Calculated properties

Cu<sub>2</sub>NiCo (P3m1, no. 156), (0001) in-plane biaxial strain of -3% | EAM (force field) | energy relative to the unstrained cell 24.21 meV/atom | mean in-plane stress, positive in tension -12.08 GPa
willemite-II Si3N4 (I-43d) | RPBE (remark: doubtful: it includes the strain energy of another functional's geometry) | energy relative to the P63/m structure 104.7 meV/atom
CdPbTe<sub>2</sub> (I4/mcm, no. 140) | PBE (remark: without LO-TO splitting) | top optical phonon 150 cm⁻¹
Al<sub>2</sub>Ni<sub>2</sub>ZrHf (Amm2, no. 38) | PBEsol | density of states within about 0.4 eV of the Fermi level 0.520 states/eV per atom
Al<sub>2</sub>InScO<sub>6</sub> (R3, no. 146), (11-20) in-plane biaxial strain of -2% | PBEsol | lowest optical phonon at the zone centre (negative if imaginary) 165.4 cm⁻¹
MoW<sub>3</sub>O<sub>12</sub> (P4/mmm, no. 123), (110) in-plane biaxial strain of +2% | LDA | volume 13.9 Å³ per atom
BaSi<sub>6</sub>N<sub>8</sub> (Imm2, no. 44), (100) in-plane biaxial strain of -1% | MACE-MPA-0 (machine-learned potential) | volume 12.1 Å³ per atom
NiCoGeSi (Pmc2<sub>1</sub>, no. 26), ε_[100] = -1.5%, uniaxial | LDA | calculated band gap 0.00 eV
Pt<sub>2</sub>CoFe<sub>2</sub> (I4mm, no. 107) | PBEsol (remark: doubtful) | net moment 1.56 μB per atom
2H-GaAgO<sub>2</sub>, (0001) in-plane biaxial strain of -2.4% | PBE (remark: without LO-TO splitting) | top optical phonon 665 cm⁻¹ [measured: unstrained GaAgO2 (3-layer polytype, R-3m): highest zone-centre phonon = 674 cm⁻¹ (powder, Raman)]
half-Heusler ZnLiN | PET-OMat-S (machine-learned potential) | volume 10.0 Å³ per atom [measured: volume = 9.67 Å³/atom (diffraction)]
InN | PBEsol | bulk modulus 135 GPa [measured: bulk modulus = 126 GPa (powder)]
Ga<sub>3</sub>In<sub>3</sub>P<sub>2</sub>As<sub>4</sub> (Cm, no. 8) | PBEsol | volume 24.5 Å³ per atom
Fe2CoPd (P4/mmm) | PBEsol | energy of formation 0.05 eV per atom
CoPt<sub>2</sub>Ni<sub>9</sub> (P4/mmm, no. 123) | PBEsol | net moment 0.70 μB per atom
PbFCl-type LaOCl | HSEsol | calculated band gap 5.67 eV
α-cristobalite SiO<sub>2</sub> | non-SCC DFTB (tight binding) | volume 13.5 Å³ per atom [measured: volume = 14.35 Å³/atom (diffraction)]
SnTiCa<sub>2</sub>O<sub>6</sub> (P4/mmm, no. 123) | PBE | lattice constant a 3.981 Å | lattice constant c 7.929 Å | density 4.529 g/cm³ | mean distance to the nearest neighbour 2.116 Å
Zr2CN (P4/mmm), -1.5% uniaxial strain along [001] | MACE-MPA-0 (machine-learned potential) | energy relative to the unstrained cell 4.391 meV/atom | uniaxial stress, positive in tension -7.569 GPa
Bi<sub>2</sub>Te (P-3m1, no. 164) | PBE+D3 | volume 34.3 Å³ per atom
Cd<sub>4</sub>Sb<sub>6</sub>ICl (C2, no. 5) | r²SCAN | energy of formation -0.33 eV per atom
YN (Fm-3m, no. 225), in the unit cell of LaN | PBE | mean distance to the nearest neighbour 2.655 Å | mean distance from the Y site to its 6 nearest neighbours 2.655 Å
L10 PtFe, (001) in-plane biaxial strain of +1% | PET-OMat-S (machine-learned potential) | volume 13.1 Å³ per atom [measured: unstrained PtFe (P4/mmm): volume = 13.80 Å³/atom (diffraction)]
Zn<sub>3</sub>HgS<sub>4</sub> (P3m1, no. 156), [1-100]–[11-20] shear strain: +1.12% | HSE06@PBE | calculated band gap 1.71 eV
CoNiAl (F-43m) | SevenNet-0 (machine-learned potential) | lowest optical phonon at the zone centre (negative if imaginary) 214.0 cm⁻¹
GaAlSb2 (P-4m2), +1% uniaxial strain along [110] | PBE | volume 30.2 Å³ per atom
Ba3Mg2Hf3As10 (Amm2), on the lattice of Ba3Mg2Hf3Sb10 | r2SCAN+rVV10 | density of states within about 0.4 eV of the Fermi level 0.355 states/eV per atom
anatase (TiO<sub>2</sub>), ε_[110] = +1%, uniaxial | GW (G0W0@PBEsol) | calculated smallest direct gap 4.030 eV [measured: unstrained TiO2 (anatase, I41/amd): smallest direct gap = 3.5 eV]
Pt<sub>2</sub>SnHfS<sub>8</sub> (C2/m, no. 12) | PBE | density 5.857 g/cm³ | mean distance to the nearest neighbour 2.443 Å | lattice constant a 12.13 Å | lattice constant b 7.242 Å | lattice constant c 7.392 Å | β of the conventional cell 124.5 °
Mn2FeSi (Fm-3m) | PBE (remark: not the ground state) | volume 11.0 Å³ per atom
SnSiGe<sub>2</sub> (P31m, no. 157), +3% biaxial strain parallel to (0001), zero out-of-plane strain | GFN1-xTB (tight binding) | energy relative to the unstrained cell 18.71 meV/atom | mean in-plane stress, positive in tension 3.641 GPa
W3MoS6Te2 (Pm), +1.5% biaxial strain in the (001) plane | PBE+D3(BJ) | volume 19.7 Å³ per atom